Computed values

In the lab, Sb (R-3m) shows a volume of 30.14 Å³/atom (diffraction). According to DFT (PBE), bcc Sb has a volume per atom of 27.1 Å^3/atom.